Simulation summary

When zirconium monogermanide (ZrGe) (Cmcm, No. 63) (+1.5% equibiaxial strain in (001)) is calculated with DFT (LDA) (remark: without LO-TO splitting), the highest optical phonon frequency at Γ is 252 cm-1. When Cu2O (Pn-3m) (-3% uniaxial strain along [110]) is calculated with DFT-PBEsol (remark: without LO-TO splitting), the highest optical phonon frequency at Γ is 658 cm-1. Measurements on unstrained Cu2O (cuprite, Pn-3m) find a highest zone-centre phonon of 605 cm⁻¹ (single crystal, infrared reflectance with Kramers-Kronig transformation). When Be2GeSiP4 (I-4, No. 82) is calculated with DFT-PBEsol (remark: without LO-TO splitting), the highest optical phonon frequency at Γ is 616 cm-1. When Ca2IrCuN2 (Pmmm) is calculated with DFT-r2SCAN (remark: without LO-TO splitting), the highest optical phonon frequency at Γ is 937 cm-1. When AlGe2Sb (I-42d) (+1.6% biaxial strain in the (001) plane, other dimensions held) is calculated with DFT-PBEsol (remark: without LO-TO splitting), the highest optical phonon frequency at Γ is 343 cm-1. We ran DFT-PBEsol on FeRhSi2 (P4/mmm, No. 123) (remark: without LO-TO splitting) and found that its highest optical phonon frequency at Γ is 325 cm-1. When Mg2Sn4Te2SSe3 (Cm, No. 8) is calculated with DFT-PBEsol (remark: without LO-TO splitting), the highest optical phonon frequency at Γ is 244 cm-1. We ran MEAM (force field) on Ti3Co (Immm, No. 71) ([100], [001] shear strain component = +4.5%) (remark: doubtful: it relaxed to a cell whose proportions differ from the given one's by over 8%; without LO-TO splitting) and found that its highest optical phonon frequency at Γ is 320 cm-1.